HSEsol predicts that Mg₂C₃ (magnesium sesquicarbide) [#12] has a theoretical band gap of 2.27 eV.

TM gives Am₂BrClO₂ [#11] (2 + 2 superlattice) (remark: doubtful) a total magnetic moment per atom of 0.00 μ_B/atom.

OFR2 gives PtPdNiAl [Pmmm] a density of electronic states g(E) within roughly 0.4 eV on either side of the Fermi level of 0.738 states/eV per atom, a spin polarization around the Fermi energy of -28.58 % and a largest local magnetic moment (spin contribution) of 0.480 Bohr magnetons.

PBEsol predicts that AlCd₄GaMg₂ [#38] (1 + 1 superlattice) has an average volume per atom of 20.1 Å3/atom.

MACE-MPA-0 (machine-learned potential) predicts that TiNbFe3Pt3 [Pmmm] (2 + 2 superlattice) has a bulk elastic modulus of 208 GPa.

PET-OMAD-S (machine-learned potential) predicts that Cu₄Ge₂S₃Se₃ [#25] (1 + 1 superlattice) has a formation energy per atom of -0.30 eV per atom.

r²SCAN predicts that CoNiGa2 [P4/mmm] (1 + 1 superlattice) has a density of electronic states g(E) within roughly 0.4 eV on either side of the Fermi level of 0.460 states/eV per atom.

PBEsol predicts that NiPTa [#62] has an average volume per atom of 12.6 Å3/atom.

r²SCAN predicts that MoWRhCo [Pmmm] (2 + 2 superlattice) has a mean nearest-neighbour (NN) distance of molybdenum for a coordination number of 12 of 2.683 Å.

PBEsol predicts that Co₃MoTi₄ [#123] has a density of electronic states g(E) within roughly 0.4 eV on either side of the Fermi level of 1.005 states/eV per atom.

PBEsol gives AsPSnZn [#24] (1 + 1 superlattice) an electron effective mass of 0.03 m₀.

HSE06 gives ordered Ba₂Zn₀.₅Cd₀.₅ [#123] (1 + 1 superlattice) a density of electronic states g(E) within roughly 0.4 eV on either side of the Fermi level of 0.803 states/eV per atom.

MACE-MPA-0 (machine-learned potential) predicts that Si₃Y [#63] has an average volume per atom of 19.0 Å3/atom.

r²SCAN predicts that Ni₃V [#59] has an average volume per atom of 10.9 Å3/atom. In the lab, Ni3V (I4/mmm) shows a volume of 11.14 Å³/atom (diffraction).

r²SCAN predicts that a freestanding sheet of PSe₂Ti₂ (two layers, turned 180°, Se over P) has a density of electronic states g(E) within roughly 0.2 eV on either side of the Fermi level of 0.387 states/eV per atom.

PBEsol+SOC gives CoRu₂Sc₃ [#123] a density of electronic states g(E) within roughly 0.4 eV on either side of the Fermi level of 0.828 states/eV per atom.